formula; symmetry; system; method; ΔH_f [eV atom⁻¹]; experimental value
Zn5Se4F2; I41/amd; -; r²SCAN+rVV10; -1.3; -
LiAsTeO6; R3; -; r²SCAN; -1.4; -
gamma-tricalcium orthophosphate; -; -; HSE; -3.0; Ca3(PO4)2 (beta, R3c): formation enthalpy -4120.8 kJ/mol, or -3.2853 eV/atom (298.15 K)
(H3O)CdI2Cl; P-3m1; -; r²SCAN+rVV10; -0.8; -
AgCd2InS4; Cm; -; r²SCAN+rVV10; -0.6; -
Ni2RuWRe2O11F; Amm2; -; r²SCAN; -1.7; -
Sr2NiNbO6; I4/m; -; r²SCAN+U; -2.7; -
NiHfF7; P2/c; -; r²SCAN+rVV10; -3.1; -
ordered Hf0.2Ti0.8N; I4/m; -; r²SCAN; -1.9; -
CaB3N; P4/mbm; -; r²SCAN; -0.7; -
AgOs2S2Cl; I4/mmm; -; r²SCAN; -0.2; -
LiNH2; P-421m; -; vdW-DF3-opt2; -0.5; LiNH2 (I-4): formation enthalpy -179.5 kJ/mol (powder, 298.15 K, National Bureau of Standards selected thermochemical value)
HfO2 (hafnium(IV) oxide); Pca21; nonmagnetic calculation; r²SCAN; -3.8; HfO2 (P21/c): formation enthalpy -1145 kJ/mol (298 K, Barin thermochemical tables)
NaAlGe2P4; I-4; -; r²SCAN; -0.2; -
MgZn17P4Se4S8; P-42m; -; r²SCAN+rVV10; -0.7; -
Ta8Nb4N12H; Amm2; nonmagnetic calculation; r²SCAN; -1.2; -
Tb2Sc2SnSiO; C2/m; -; r²SCAN; -1.6; -
Al2Te3 (dialuminum tritelluride); C2/m; -; r²SCAN+D4; -0.5; Al2Te3 (phase not stated): formation enthalpy -318.8 kJ/mol (298 K)
Ba2RhPd; Cm; -; r²SCAN; -0.4; -
Ca23PbW7PoO48; P-1; -; r²SCAN; -2.9; -
Mg3Co3(AsO4)4; P21/c; -; r²SCAN+U; -1.8; -
CsIr2O6; Fd-3m; -; r²SCAN; -1.0; -
Zr32BC24N7; P4/mmm; -; GGA-PBEsol; -1.2; -
UZrC2; Fd-3m; -; r²SCAN; -0.6; -